crystal; symmetry; system; method; V/N [A^3/atom]; expt.
Sr₃CuAg₂As₃; R32, rhombohedral; -; HSE12s; 25; -
Sc₄GaAs₅; Imm2, orthorhombic; -; PBEsol; 27; -
HfSi₂C₃; Imm2, orthorhombic; -; HSE06; 12; -
TiRh₅; Cmmm, orthorhombic; -; vdW-DF3-opt2; 14; -
KNaSe; P4/nmm; -; PBEsol; 28; KNaSe (Pnma): volume 28.00 Å³/atom (diffraction)
K₃NaS₂; P-4m2, tetragonal; -; HSE06; 32; -
K₂MgGeO₄; I-4, tetragonal; -; r2SCAN; 15; -
MgV2O6; C2/m; at 8 GPa; TM; 10; MgV2O6 (C2/m) at ambient pressure: volume 11.28 Å³/atom (diffraction)
K₂SnHfTe₄; P2/m, monoclinic; -; r2SCAN; 35; -
beta-GaSe; -; -1% biaxial strain parallel to (10-10); rVV10; 25; unstrained GaSe (P63/mmc): volume 24.24 Å³/atom (diffraction)
Ba₂AsI; R-3m, rhombohedral; -; SOGGA; 40; -
Al5As3Sb2; Imm2; -; PBEsol; 25; -
Nb8Ag; I4/mmm; -1% biaxial strain in the (001) plane; PBEsol; 17; -
AgTeS; P1, triclinic; -; PET-OMat-S (machine-learned potential); 27; -
Ti₈FeRuPd₂; I4/mmm, tetragonal; -; HSE06; 15; -
IrPS; P213; +1.2% uniaxial strain along [001]; HSE06; 15; -